DFT results

compound	symmetry	case	functional	result	observed
Sr2FeAuS4	P4/mmm	-	r2SCAN meta-GGA	average volume per atom 22.9 Å³/atom	-
Cu2Mo2S5	P-1	-	r2SCAN+rVV10	theoretical electronic band gap 0.00 eV	-
V15WFe32Al16	Im-3m	double counting: fixed, bands: r2scan, kelvin: 600	r2SCAN+DMFT at 600 K with a fixed double counting, paramagnetic	DMFT gap in the paramagnetic phase 0.0 eV; m*/m_DFT from DMFT 1.17; electronic specific heat coefficient γ per formula unit from dynamical mean-field theory 23.8 mJ/(mol K²); max. long-lived local moment m_z (DMFT, PM phase) 0.08 Bohr magnetons; largest DMFT instantaneous local moment m_inst along the spin quantisation axis 1.59 Bohr magnetons	-
Cs4AgCu4ZnHf2F24	C2/m	-	r2SCAN+U	energy lowering from the most stable collinear to a spiral spin structure 0.5 meV per magnetic atom	-
CaLaThB3N6	P-1	-	r2SCAN+rVV10	B_0 145 GPa	-
FeRhO2(SO4)	P-1	-	r2SCAN+U+rVV10	average volume per atom 10.9 Å³/atom	-
Ag12CuAu3Te6S2	R32	-	r2SCAN+rVV10	formation energy -0.08 eV/atom	-
Fe2Pd3CuAl6	P-3m1	-	r2SCAN meta-GGA	formation energy ΔE_cp relative to the most competing phases 41 meV/atom; electronic DOS g(E_F) 0.36 per eV per atom	-
Hf2Mn2CoGa	C2/m	-	r2SCAN meta-GGA	B_0 133 GPa	-
Mg9N2Te6	I-43m	-	r2SCAN+rVV10	total magnetic moment per atom 0.00 μB per atom	-
Ta4CoC2	Cmcm	(001) surface	r2SCAN meta-GGA	surface energy σ 3.01 J/m2	-
Mg5CBi2	Cmc21	-	r2SCAN+rVV10	total magnetic moment per atom 0.00 μB per atom	-
Zn2Be3O3Te2	P321	-	HSE06 hybrid DFT	theoretical electronic band gap 1.31 eV	-
RbInGeCl6	P-1	-	the learned potential PET-MAD, at its own relaxed structure and not DFT's	volume V after geometry optimisation with a machine-learned force field 29.06 Å³/atom; MLIP formation energy (MLIP-relaxed structures) -1.450 eV/atom; formation energy with respect to competing phases, with relaxations and energies from the same ML interatomic potential 13 meV/atom	-
Y5Fe2Ni	P3m1	-	r2SCAN meta-GGA	formation energy 0.05 eV/atom	-
Co2Pd3Ge3	P63/mcm	-	r2SCAN meta-GGA	B_0 157 GPa	-
Al3NTe3	Imm2	-	r2SCAN+rVV10	volumetric mass density 4.51 g/cc; formation energy ΔE_cp relative to the most competing phases 118 meV/atom; cohesion energy 4.10 eV/atom	-
Fe6SiB	P21/m	(110) surface	r2SCAN meta-GGA	surface energy σ 2.04 J/m2	-
Fe2O3	P4122	-	r2SCAN+U	theoretical electronic band gap 1.91 eV	Fe2O3 (hematite (corundum type), R-3c): band gap 2.0 eV (literature experiment)
LiBC7	Pnma	-	r2SCAN meta-GGA	average volume per atom 9.1 Å³/atom	-
VC7S2	P3	double counting: fixed, bands: r2scan, kelvin: 600	r2SCAN+DMFT at 600 K with a fixed double counting, paramagnetic	DMFT gap in the paramagnetic phase 0.0 eV; m*/m_DFT from DMFT 1.47; electronic specific heat coefficient γ per formula unit from dynamical mean-field theory 13.8 mJ/(mol K²); max. long-lived local moment m_z (DMFT, PM phase) 0.51 Bohr magnetons; largest DMFT instantaneous local moment m_inst along the spin quantisation axis 1.80 Bohr magnetons	-
LuMn2GaGe	I4mm	-	r2SCAN meta-GGA	B_0 86 GPa	-
LaMg3N3	P2/c	-	r2SCAN meta-GGA	average volume per atom 13.9 Å³/atom	-
YGe3N3	P-3m1	-	r2SCAN meta-GGA	volumetric mass density 5.18 g/cc; formation energy ΔE_cp relative to the most competing phases 337 meV/atom; cohesion energy 4.61 eV/atom; electronic DOS g(E_F) 0.24 per eV per atom	-